Formula  Symmetry  System  Functional  Remark  Result  experimental value
Ti2In5  P4/mbm  Nb substituting for In (site 2 of 2), 10% Nb  optB86b-vdW  -  density of states within about 0.4 eV of the Fermi energy 0.782 states/eV per atom  -
Zn4Au3Mg(010) surface  C2/m  5.5 Å thick  GGA-PBEsol  -  workfunction 4.37 eV  -
NiRb2As2  Cmcm  neutral Ni antisite on the As site (Ni(As)), supercell size: 30 atoms  r²SCAN  doubtful  M_tot per cell 1 Bohr magnetons  -
SrMgIn3  I-4m2  Pb substituting for In (5-fold site), 1 in 15  HSE  -  substitution energy E_sub 0.26 eV  -
ordered Ga0.25Al0.75N  I-42m  neutral Al antisite on the Ga site (Al(Ga)), supercell size: 40 atoms  r²SCAN  -  mean outward displacement of first-shell atoms from the defect site -0.051 Å; max. displacement of host atoms 0.051 Å  -
FeMgRb2H6  P-3m1  neutral Fe self-interstitial (Fe(i)), supercell size: 60 atoms  HSE  -  calculated largest energy gap near the Fermi level 1.457 eV; calculated gap between the highest occupied and lowest unoccupied levels 0.587 eV; M_tot per cell 4 Bohr magnetons; highest spin moment of any atom 2.559 Bohr magnetons  -
cubic perovskite cesium cadmium fluoride  Pm-3m  Al on the Cd site (Al(Cd)), on 1 of 7 sublattice sites  r²SCAN  doubtful  substitution energy E_sub -2.97 eV  -
ordered Sr2.5Ca0.5Zn2  P4/mmm  -  GGA-PBEsol  -  V/N 31.3 Å3/atom  -
PbCs2SbH(010) surface  P21/m  9.3 Å thick  HSE  -  calculated band-gap energy 0.40 eV  -
Tl3SbAs2Te6  C2/m  -  r²SCAN  -  bulk modulus K 35 GPa  -
Au4RhY5  P4/mmm  neutral Y-site vacancy (V(Y)) (site 2 of 3), relative to the pure elements, supercell of 40 atoms  GGA-PBEsol  doubtful  formation energy E_f 2.42 eV  -
ordered Ga0.6Al0.4P0.6Sb0.4  Cm  -  r²SCAN  -  length of lattice vector a 7.010 Å; unit-cell parameter b 4.064 Å; unit-cell parameter c 16.79 Å; calculated density 4.202 g/cc; mean nearest-neighbour distance 2.434 Å; avg. distance from Ga to its 4 NNs 2.479 Å  -
Zn2AuMn(100) surface  I-4m2  4.0 Å thick  HSE12s  doubtful  spin polarization P close to the Fermi level 4.12 %  -
Al9WNbTi  Cm  Ta on the Nb site (Ta(Nb)), on 1 of 5 sublattice sites  r2SCAN+SOC  -  density of states within about 0.4 eV of the Fermi energy 0.220 states/eV per atom  -
InAuMg2  P4/mmm  Ge on the In site (Ge(In)), on 1 of 8 sublattice sites  HISS  -  density of states within about 0.4 eV of the Fermi energy 0.274 states/eV per atom  -
VHf4C5  -  thin (001)-oriented layer, approx. thickness: 11 Å, orientation: {100} (parent cubic basis), substitution: B for outermost C  GGA-PBEsol  -  workfunction 4.90 eV  -
CoSr2B2O6  C2/m  La on the Sr site (La(Sr)), on 1 of 6 sublattice sites  HISS  not the ground state; doubtful  calculated largest energy gap near the Fermi level 2.983 eV  undoped CoSr2B2O6 (C2/m): band gap 3.5 eV (powder, UV-vis diffuse reflectance)
Sc3GaO6  Cmc21  neutral O vacancy (site 3 of 4), 40-atom cell  r2SCAN+D3(BJ)  -  calculated largest energy gap near the Fermi level 3.103 eV; calculated gap between the highest occupied and lowest unoccupied levels 1.158 eV  -
CoIr2Sc3(010) surface  Cmmm  20.1 Å thick  PET-OMat-S (machine-learned potential)  -  surface formation energy 1.73 J m-2  -
Pd6Ca2Ge3(10-10) surface  P-62m  12.6 Å thick  HSE  -  calculated band-gap energy 0.00 eV  -
MoV4Zr  F-43m  Ta on the vanadium site (Ta(V)), on 1 of 16 sublattice sites  HSE  -  density of states within about 0.4 eV of the Fermi energy 0.894 states/eV per atom  -
Ni5Cu  P-6m2  (11-20) surface, 3.7 Å film  GGA-PBEsol  -  workfunction 4.60 eV  -
ordered Co2FeSi0.25Ge0.75  Pm-3m  -  OFR2  doubtful: it includes the strain energy of another functional's geometry  ΔH_mix relative to Co2FeSi (Fm-3m) and Co2FeGe (Fm-3m) 1.380 meV per atom  -
SnIn2Mg9  P4/mmm  neutral In self-interstitial (In(i)), supercell size: 24 atoms  r²SCAN  -  density of states within about 0.4 eV of the Fermi energy 0.363 states/eV per atom  -
ordered Ba0.5Sr0.5LaAl2O6  I4/mmm  -  SevenNet-l3i5 (machine-learned potential)  -  arithmetic mean of the Voigt and Reuss shear moduli 73.27 GPa; Young's modulus (Voigt–Reuss–Hill average) 192.4 GPa; frequency of the highest optical mode at Γ in the computed cell 689.6 1/cm; ΔH_mix relative to BaLaAl2O6 (P4/mmm) and SrLaAl2O6 (P4/mmm) 2.807 meV per atom; νH 0.313; aggregate compressional wave velocity VP 6.819 km/s  -
InAu4  I4/m  -  HSE  -  density of states within about 0.2 eV of the Fermi energy 0.251 states/eV per atom  -
Mg2Sc3Ni2  Cmmm  (110) surface, 10.8 Å film  r²SCAN  doubtful  workfunction 3.64 eV  -
AuSrP(11-20) surface  P-6m2  6.4 Å thick  DFT-LDA  -  density of states within about 0.2 eV of the Fermi energy 0.163 states/eV per atom  -
SnCu2Te3(010) surface  Imm2  12.9 Å thick  HSE  -  ionization potential (IP) 4.79 eV  -
ordered Cd0.8Hg0.2S0.2Te0.8  R3m  Br on the S site (Br(S)), on 1 of 4 sublattice sites  r²SCAN  -  substitution energy E_sub 0.25 eV  -
Mo2Ta5  -  thin (001)-oriented layer, approx. thickness: 14 Å, orientation: {310} (parent cubic basis), substitution: Hf for outermost Ta  DFT-LDA  -  workfunction 3.11 eV  -
USb2O6  C2/m  2D slab, layer count 2  HSE06+D3(BJ)  -  calculated band-gap energy 3.12 eV  -